Sn₅Te₆ in P-1, No. 2 was studied in r2SCAN, where its shear modulus equals 23 GPa and its Young's modulus equals 56 GPa. A Hᵢ center in GeHg₄S₆ in Cc, No. 9 was studied in a hydrogen-like model (on r2SCAN+rVV10's band mass) (remark: a hydrogen-like estimate), where its defect's deepest level, from the nearer band edge equals 0.00 eV and its defect's donor level, below the conduction-band bottom equals 0.00 eV. Measurements on Ho(OH)3 (P63/m) find a saturation moment per atom of 1.086 μB (single crystal, along c, saturation magnetization in fields up to 14 kG). Within r2SCAN, Ho(OH)3 in P63/m (remark: 4f moments left out) is found to have a magnetic moment of 0.00 μB per atom. C₂La₂N₈Sc₅Zr₃ in Cm, No. 8 was studied in r2SCAN, where its volume equals 13.5 Å³ per atom. SrC2-II in C2/c was studied in r2SCAN+rVV10, where its bulk modulus equals 50 GPa. Within r2SCAN, K₃O₄P in P2₁3, No. 198 is found to have a volume of 16.4 Å³ per atom. Within r2SCAN, N₆Ta₅ in P6₃22, No. 182 is found to have a shear modulus of 187 GPa and a Young's modulus of 468 GPa. Within HSE06, ordered Zr₀.₂₅Ti₀.₇₅O₂ in P2/c, No. 13 is found to have a calculated least direct gap of 4.69 eV. Ta11CrGe24 in C222 was studied in PBEsol, where its bulk modulus equals 161 GPa. Ag₂Cs₂SiTe₄ in Ibam, No. 72 was studied in G0W0 with spin-orbit coupling, where its calculated band gap equals 2.34 eV. As₄S₃Sc₈ in C2/m, No. 12 was studied in r2SCAN, where its volume equals 20.1 Å³ per atom. Within DD-RSH-CAM with spin-orbit coupling, Na₂PdSe₂ in Cmc2₁, No. 36 is found to have a calculated excess of the least direct gap over the band gap by DD-RSH-CAM of 0.56 eV.